Compound  Symmetry  Case  Theory  Remark  Result  experiment
ScPdCu3Ni  R3m  +1.5% biaxial strain in the (0001) plane  MS0  -  DOS within ~0.2 eV of EF 0.446 states/eV per atom  -
Al4NiPt2  R-3m, no. 166  -  PET-OMat-S (machine-learned potential)  -  volume 15.0 Å³/atom  -
In3K2  I4/mmm, no. 139  -  PET-OMat-S (machine-learned potential)  -  formation energy -0.12 eV atom⁻¹  -
MgZrPt  P-62m  -  LDA  -  volume 18.1 Å³/atom  -
CoGdGe3  I4mm, no. 107  -  PBEsol  -  formation energy -0.63 eV atom⁻¹  -
C6H12Se2  P-1  -  r²SCAN+D3(BJ)-ATM  -  effective mass of electrons 2.64 m_e  -
Sc6YGaN8  C2  -  rSCAN  -  calculated lowest direct band-gap energy E_dir 0.720 eV  -
ReSnS4  Pmma, no. 51  -  PBEsol  -  mean Re-site bond distance (CN = 6) 2.361 Å  -
Al2BN2Sb  P3m1, no. 156  -  rSCAN  -  calculated band-gap energy 0.00 eV  -
NbTaS4  P-6m2, no. 187  -  r²SCAN+D3(BJ)  -  formation energy -1.26 eV atom⁻¹  -
GaFe4Ge3  R3, no. 146  -  r²SCAN  -  magnetic moment per atom 0.84 μB per atom  -
3C-aluminum nitride  -  at p = 12 GPa  LDA  -  calculated lowest direct band-gap energy E_dir 4.938 eV  AlN (F-43m): smallest direct gap 5.93 eV (film, spectroscopic ellipsometry)
MgIn2  I4/mmm  +3% uniaxial strain along [110]  vdW-DF-cx  -  lowest zone-centre optic mode frequency (negative when imaginary) 43.40 1/cm  -
ZnNiN  P4/mmm  on the lattice of MgNiN  LDA  -  calculated band-gap energy 0.00 eV  -
Co3Cu  P63/mmc  -  PBEsol  -  volumetric mass density 9.383 g/cc; mean nearest-neighbor separation 2.460 Å; lattice parameter a 4.945 Å; c-axis length 4.018 Å; mean Cu-site bond distance (CN = 12) 2.471 Å  -
Pd6Si  P4/mmm, no. 123  at p = 6 GPa  M06-SX  -  DOS within ~0.2 eV of EF 0.207 states/eV per atom  -
AlTlAgKS4  I-4, no. 82  -  HSEsol  -  calculated band-gap energy 2.13 eV  -
CaSbO3  C2/m, no. 12  -  HSE06  -  calculated band-gap energy 2.20 eV  -
C2F6Hg2O6S2  P-1, no. 2  -  HSE06+D3(BJ)  -  calculated band-gap energy 5.02 eV  -
NiAg2Cu2Al5  Cm  -  HSE06  -  formation energy -0.22 eV atom⁻¹  -
CrBrI2  Ama2  -  r²SCAN+rVV10  not the ground state  volume 33.2 Å³/atom  -
SnPb6Si  Amm2  -  PET-OMAD-S (machine-learned potential)  -  formation energy 0.13 eV atom⁻¹  -
CdHgSSe  Pmm2  -  SevenNet-l3i5 (machine-learned potential)  -  formation energy -0.39 eV atom⁻¹  -
2H-ScCuO2  P63/mmc  +4.5% shear strain between [11-20] and [1-100]  HSE06+BSE  -  refractive index at λ = 589 nm from the Bethe–Salpeter equation 2.501  -